With DFT-HSE06, we obtain for trigonal Pt3Ge2 (space group P-3m1) a computed electronic band gap of 0.0 eV.
Calculations on CsCaLaCl6 (space group P312) (on the lattice of CsCaLaBr6) with DSH yield a computed electronic band gap of 9.3 eV.
With DFT-r2SCAN, we obtain for ilmenite-type MgTiO3 a computed electronic band gap of 4.1 eV. Measurements on it find a band gap of 3.7 eV (geikielite).
With DFT-HSE06, we obtain for trigonal MgCd3Hg2Te6 (space group P3m1) (+3.6% uniaxial strain along [1-100]) a computed electronic band gap of 0.7 eV.
Calculations on rock-salt SnSe (space group Fm-3m) (-4.5% uniaxial strain along [111]) with DFT-HSE06 yield a computed electronic band gap of 0.0 eV. In the lab, unstrained SnSe (Pnma) shows a band gap of 0.88 eV (polycrystal, 95% dense, UV-Vis-NIR reflectance).
Calculations on TaMo (space group C2/m) with DFT-HSE06 yield a computed electronic band gap of 0.0 eV.
With DFT-HSE06, we obtain for rhombohedral InSiP (space group R3m) a computed electronic band gap of 1.5 eV.
Calculations on orthorhombic Be2Hg2STe3 (space group Pmm2) with DFT-PBEsol yield a computed electronic band gap of 0.2 eV.
With DFT-PBEsol, we obtain for Cs5F4Br (space group C2/m) a computed electronic band gap of 4.3 eV.
Calculations on monoclinic YInCu2Te4 (space group P2/m) with evGW0@r²SCAN yield a computed electronic band gap of 0.3 eV.
With DFT-PBEsol, we obtain for tetragonal Sn2SeTe (space group P4/nmm) (on the lattice of Pb2SeTe) a computed electronic band gap of 0.0 eV.
Calculations on tetragonal CuGa3Sb2Se2 (space group P-4m2) (on the lattice of CuGa3As2Se2) with PBEsol+D3(BJ) yield a computed electronic band gap of 0.0 eV.
With r²SCAN+rVV10, we obtain for trigonal ZrTiSnS6 (space group P3m1) (+2% uniaxial strain along [11-20], other dimensions held) a computed electronic band gap of 0.6 eV.
With DFT-HSE06, we obtain for trigonal GeSi2 (space group P-3m1) (-1.5% biaxial strain in the (0001) plane) a computed electronic band gap of 1.0 eV.
Calculations on monoclinic In3Ga2P2Sb3 (space group C2) (+0.8% biaxial strain in the (010) plane) with DFT-r2SCAN yield a computed electronic band gap of 0.5 eV.
Calculations on Ti3W3Ge2Si (space group P-62m) with DFT-r2SCAN yield a computed electronic band gap of 0.0 eV.
With HSE12s, we obtain for tetragonal NbMoRu (space group P4/nmm) a computed electronic band gap of 0.0 eV.
Calculations on orthorhombic InAl2B2N5 (space group Imm2) (+3% uniaxial strain along [001], other dimensions held) with DSH yield a computed electronic band gap of 3.9 eV.
Calculations on PdCuAl2 (space group P4/mmm) with DFT-HSE06 yield a computed electronic band gap of 0.0 eV.
With DFT-HSE06, we obtain for cubic Pt2Mg3In (space group Pn-3m) a computed electronic band gap of 0.0 eV.
Calculations on orthorhombic SrLaGa2 (space group Amm2) with DFT-HSE06 yield a computed electronic band gap of 0.0 eV.
With DFT-HSE06, we obtain for V4W (space group I4/m) a computed electronic band gap of 0.0 eV.
Calculations on orthorhombic Ti2MoAl5 (space group Pmmm) with DFT (LDA) yield a computed electronic band gap of 0.0 eV.
Calculations on monoclinic SnCl3 (space group C2/m) (at 6 GPa) with HSEsol (remark: doubtful: the cells may differ in a second way, such as a distortion that only some of them made, so their differences needn't come from the stated change) yield a computed electronic band gap of 2.6 eV.
Calculations on triclinic BaSbO3 (space group P-1) with DFT-PBEsol yield a computed electronic band gap of 0.6 eV. Experimentally, BaSbO3 (breathing-distorted cubic perovskite, Fm-3m) has a smallest direct gap of 2.54 eV (powder, 300 K, diffuse reflectance spectroscopy).
Calculations on monoclinic NbPt (space group P2/m) with HISS yield a computed electronic band gap of 0.0 eV. Experiment gives NbPt (phase not stated) a band gap of 0 eV (a metal, no gap).
With DFT-HSE06, we obtain for orthorhombic Ti2Rh2Co3Ni (space group Fmmm) (+2.4% uniaxial strain along [001]) a computed electronic band gap of 0.0 eV.
Calculations on cubic Pd2ZnAl (space group Fm-3m) with DFT-HSE06 yield a computed electronic band gap of 0.0 eV.
Calculations on orthorhombic Zr2TiSiO8 (space group C222) with GW (G₀W₀@r²SCAN) yield a computed electronic band gap of 4.5 eV.
Calculations on trigonal K2H2I3Br (space group P3m1) with DFT-HSE06 yield a computed electronic band gap of 4.9 eV.
Calculations on tetragonal RbKCdO2 (space group I4mm) with DFT-PBEsol yield a computed electronic band gap of 1.7 eV.
Calculations on r-BN (at 4 GPa) with rev-vdW-DF2 yield a computed electronic band gap of 3.9 eV. Measurements on BN (3-layer polytype, R3m) at ambient pressure find an optical gap of 5.95 eV (8 K, micro-photoluminescence).